r2SCAN+U gives YFeF5 (space group No. 15) a bulk-to-shear modulus ratio of 2.79, a longitudinal wave velocity of 6.02 km/s, a shear sound velocity of 2.96 km/s, a mean sound velocity vm of 3.33 km/s, a θD of 401 K and a κ_min of 1.1 W/(m K). r2SCAN+rVV10 predicts that B2 SnTe has an imaginary part of the interband dielectric function at 0.5 eV of 16, an imaginary part of the interband dielectric function at 0.75 eV of 16, an imaginary part of the interband dielectric function at 1 eV of 14, an imaginary part of the interband dielectric function at 1.25 eV of 16, an imaginary part of the interband dielectric function at 1.5 eV of 20 and an imaginary part of the interband dielectric function at 2 eV of 17. r2SCAN+rVV10 gives C10H10N2 (space group No. 4) an average volume per atom of 9.1 Å^3/atom. In experiments on it, the volume is 9.71 Å³/atom (200 K, diffraction). r2SCAN+rVV10 predicts that the 121Sb Mössbauer resonance in CsCaSbI6 (space group No. 149) has a Sb isomer shift relative to InSb of -8.56 mm/s, an antimony nuclear quadrupole coupling e²Qq of 0.29 mm/s, a Vzz at the Sb nucleus of -0.66 ×10²¹ V/m² and an antimony electric field gradient (EFG) asymmetry parameter of 0.00.